Task: estimate the hybrid DFT (HSE06) result for Ga₃In₂Sb₅ (Cm).
Answer: volume per atom 31.3 A^3/atom

Q: What does SG4 give for In2Al4P3Sb3 (P3m1)?
A: The volume per atom is 26.1 A^3/atom.

Task: estimate the hybrid DFT (HSE06) result for Pb₃SeO₆ (R-3) (remark: doubtful: two programs disagree under PBEsol).
Answer: volume per atom 14.6 A^3/atom

Task: estimate the hybrid DFT (HSE06) result for NiCo₂Mo₃Si₃ (P3m1).
Answer: volume per atom 13.9 A^3/atom

Task: estimate the DFT (PBEsol) result for Al₅CuRu₅Nb (I-4m2).
Answer: volume per atom 13.5 A^3/atom

Task: estimate the DFT (r2SCAN) result for PbZnSbF (P4/nmm).
Answer: volume per atom 21.8 A^3/atom

Task: estimate the hybrid DFT (HSE06) result for A15 niobium-tin (+0.8% uniaxial strain along [001]).
Answer: volume per atom 18.4 A^3/atom
As measured, unstrained Nb3Sn (Pm-3n) has a volume of 18.64 Å³/atom (diffraction).

Task: estimate the DFT (PBEsol) result for PbO (Fm-3m).
Answer: volume per atom 17.4 A^3/atom
When PbO (P4/nmm) is measured, the volume is 19.68 Å³/atom (77 K, diffraction).

Q: What does DFT (r2SCAN) give for NaC9H7O7 (P-1) (-1.5% uniaxial strain along [001])?
A: The volume per atom is 10.0 A^3/atom.
As measured, unstrained NaC9H7O7 (P-1) has a volume of 10.08 Å³/atom (296 K, diffraction).

Q: What does MACE-MPA-0 (machine-learned potential) give for palladium diselenide (Pa-3) (+2% uniaxial strain along [010])?
A: The volume per atom is 20.5 A^3/atom.
As measured, unstrained PdSe2 (Pbca) has a volume of 21.20 Å³/atom (diffraction).

Q: What does DFT (r2SCAN) give for W₂SrO₆ (C2/m)?
A: The volume per atom is 14.1 A^3/atom.

Q: What does DFT (PBEsol) give for CdSbS2Cl (C2/m)?
A: The volume per atom is 23.0 A^3/atom.
When CdSbS2Cl (Pnma) is measured, the volume is 23.80 Å³/atom (293 K, diffraction).

Task: estimate the MS-PBEl result for NbTlLi₂O₄ (I-42m).
Answer: volume per atom 14.6 A^3/atom

Q: What does DFT (r2SCAN) give for Sc2BC2 (I4/mmm)?
A: The volume per atom is 11.9 A^3/atom.

Task: estimate the PET-MAD-S 1.6 (machine-learned potential) result for Hf5Te4 (I4/m) (+1% biaxial strain in the (001) plane).
Answer: volume per atom 24.5 A^3/atom

Q: What does DFT (LDA) give for ZnMgSSe (R3m)?
A: The volume per atom is 22.2 A^3/atom.

Q: What does DFT (r2SCAN) give for Ta5Fe (Cmmm) (spins ferromagnetic)?
A: The volume per atom is 16.9 A^3/atom.

Task: estimate the MEAM (force field) result for Ni₄Pt₇ (P-1) (+2% biaxial strain in the (010) plane).
Answer: volume per atom 13.9 A^3/atom

Task: estimate the PET-OMAD-S (machine-learned potential) result for Cu₃Ba₂Se₂Te₂ (I4/mmm).
Answer: volume per atom 26.1 A^3/atom

Task: estimate the SevenNet-l3i5+D3(BJ) (machine-learned potential) result for LiScBaSSe₂ (Cmcm).
Answer: volume per atom 22.9 A^3/atom

Task: estimate the HSEsol result for Al₃AgBa (I4mm).
Answer: volume per atom 22.9 A^3/atom

Q: What does DFT (PBEsol) give for NbAl₂BaO₆ (I-42m) (at 6 GPa)?
A: The volume per atom is 10.2 A^3/atom.

Q: What does HISS give for RuNi2Al3 (P-3m1)?
A: The volume per atom is 12.1 A^3/atom.

Task: estimate the DFT (PBEsol) result for La3Cu (P4/mmm).
Answer: volume per atom 28.2 A^3/atom

Q: What does rSCAN give for Al₄PAs₃ (Amm2)?
A: The volume per atom is 22.2 A^3/atom.

Task: estimate the PET-OMat-S (machine-learned potential) result for SrSiNbVO8 (P3).
Answer: volume per atom 14.6 A^3/atom

Q: What does DFT (r2SCAN) give for SnAg₃Pt₄ (I4/mmm) (-1.2% biaxial strain in the (110) plane)?
A: The volume per atom is 16.3 A^3/atom.

Task: estimate the rev-vdW-DF2 result for AlGa₇Te₂Se₆ (P3m1).
Answer: volume per atom 26.3 A^3/atom

Task: estimate the DFT (PBEsol) result for Pb₃Si₃N₈ (P-6) (+0.8% biaxial strain in the (0001) plane).
Answer: volume per atom 13.9 A^3/atom

Task: estimate the DFT (PBEsol) result for CoNiPt2 (P-6m2).
Answer: volume per atom 13.1 A^3/atom

Q: What does DFT (LDA) give for Pt₂MoW (P4/mmm)?
A: The volume per atom is 14.7 A^3/atom.

Task: estimate the DFT (PBEsol) result for Ru₂CrY₂ (Immm).
Answer: volume per atom 18.8 A^3/atom